{"formula": "rhombohedral WZr₂HfBr₁₂", "sg": "R3̄m", "xc": "GGA-PBEsol", "theoretical energy band gap [eV]": 0.00}
{"formula": "CuAu-ordered GaAs₀.₅Sb₀.₅", "case": "biaxially strained by -1.2% in the (001) plane", "xc": "GGA-PBEsol", "remark": "without LO-TO splitting", "maximum zone-center phonon frequency (no LO-TO splitting) [cm-1]": 248}
{"formula": "CuAuO2", "sg": "R-3m", "case": "at 2 GPa", "xc": "r²SCAN", "DOS near EF (about ±0.2 eV) [states/eV per atom]": 0.297, "mean Fermi speed [10⁵ m/s]": 3.845, "spin polarisation near the Fermi level [%]": -3.45, "largest local magnetic moment (spin contribution) [μ_B]": 0.840}
{"formula": "hexagonal close-packed Ir", "case": "(0001) biaxial strain, ε∥ = -3%, ε⊥ = 0", "xc": "MEAM (force field)", "total energy per atom referenced to zero strain [meV atom⁻¹]": 83.88, "average of the two in-plane principal stresses (tension taken as positive) [GPa]": -34.59}
{"formula": "monoclinic CrNaO₂", "sg": "C2/m", "case": "biaxially strained by +3% in the (001) plane", "xc": "GGA-PBEsol", "maximum distance from Na to its first-shell neighbors [Å]": 2.374, "relative change in the (001) interplanar spacing [%]": -1.800}
{"formula": "trigonal Cr₃AgYO₈", "sg": "P3m1", "xc": "r²SCAN", "magnetic moment per atom [μ_B/atom]": 0.46}
{"formula": "rutile SnO₂", "sg": "P4₂/mnm", "case": "uniaxial strain ∥ [100]: +0.75%", "xc": "r²SCAN", "total energy per atom referenced to zero strain [meV atom⁻¹]": 0.240, "uniaxial stress σ (positive in tension) [GPa]": 1.038}
{"formula": "BN", "sg": "Fmm2", "case": "+1.2% uniaxial strain along [100]", "xc": "r2SCAN+rVV10", "conduction-band effective mass [m_0]": 0.46}
{"formula": "orthorhombic FeWTa₂B₃", "sg": "Cmcm", "xc": "GGA-PBE", "largest local magnetic moment (spin contribution) [μ_B]": 0.000}
{"formula": "tetragonal Hf₂N", "sg": "P4₂/mnm", "case": "biaxially strained by +2.4% in the (001) plane", "xc": "GGA-PBEsol", "average volume per atom [Å³/atom]": 15.6}
{"formula": "α-LiFeO2-type InLiO₂", "xc": "GGA-PBEsol", "unit-cell edge length a [Å]": 4.339, "unit cell dimension c [Å]": 9.269, "theoretical density [g/cc]": 5.852, "mean NN distance [Å]": 2.174, "minimum first-shell distance around O [Å]": 2.174, "maximum distance from O to its first-shell neighbors [Å]": 2.179, "measured": "a = 4.312, c = 9.342 Å (single crystal, diffraction)"}
{"formula": "Co2PtPd", "sg": "Pmmm", "xc": "GGA-PBE", "magnetic moment per atom [μ_B/atom]": 1.10}
{"formula": "cementite-type Pd₃P", "case": "uniaxial strain ∥ [010]: +0.8%", "xc": "r²SCAN", "DOS near EF (about ±0.4 eV) [states/eV per atom]": 0.362, "total energy per atom referenced to zero strain [meV atom⁻¹]": 0.311, "uniaxial stress σ (positive in tension) [GPa]": 0.939}
{"formula": "trigonal Pd₃TeSe₅", "sg": "P3m1", "case": "at the lattice parameters of Pt₃TeSe₅", "xc": "optB86b-vdW", "DOS near EF (about ±0.2 eV) [states/eV per atom]": 0.437}
{"formula": "MoN", "sg": "I4/mmm", "xc": "optB88-vdW", "remark": "doubtful: it includes the strain energy of another functional's geometry", "ΔEf [eV/atom]": -0.53, "measured": "MoN (phase not stated): formation enthalpy = -70 kJ/mol"}
{"formula": "AgNbO3", "sg": "Pm-3m", "xc": "mBJ", "harmonic average of the effective mass of holes over crystal directions [m_0]": 1.496}
{"formula": "orthorhombic SrBaF₂Cl₂", "sg": "Imma", "case": "uniaxial strain ∥ [010]: +1%", "xc": "PBE+D3(BJ)", "average volume per atom [Å³/atom]": 21.9}
{"formula": "trigonal ordered Ge₀.₆₂₅Si₀.₃₇₅", "sg": "P3m1", "case": "uniaxial strain ∥ [112̄0]: +1%", "xc": "GGA-PBE", "total energy per atom referenced to zero strain [meV atom⁻¹]": 0.936, "uniaxial stress σ (positive in tension) [GPa]": 1.327}
{"formula": "tetragonal NbHf₃O₈", "sg": "P4̄m2", "xc": "GGA-PBE", "remark": "doubtful: it includes the strain energy of another functional's geometry", "ΔEf [eV/atom]": -3.24}
{"formula": "trigonal ordered SnS₀.₅Se₁.₅", "sg": "P3m1", "xc": "DFT-LDA", "DOS near EF (about ±0.2 eV) [states/eV per atom]": 0.430}
{"formula": "cubic TiHfPb₂O₆", "sg": "Fm3̄m", "xc": "GGA-PBEsol", "softest optical mode frequency at q = 0 (negative if unstable) [cm-1]": -131.8, "relative permittivity εr (electronic contribution, averaged over directions)": 7.511}
{"formula": "trigonal AgSbSeTe", "sg": "P3m1", "xc": "MACE-MPA-0 (machine-learned potential)", "average volume per atom [Å³/atom]": 27.1}
{"formula": "rhombohedral PdNi", "sg": "R3̄m", "xc": "GGA-PBE", "theoretical density [g/cc]": 10.24, "mean NN distance [Å]": 2.630, "unit-cell edge length a [Å]": 2.701, "unit cell dimension c [Å]": 12.71, "smallest separation between any palladium atom and another atom [Å]": 2.630}
{"formula": "rhombohedral ordered Mg₀.₅Zn₀.₅O", "sg": "R3̄m", "case": "uniaxial strain ∥ [0001]: -2.25%", "xc": "r²SCAN", "static dielectric constant": 14.8}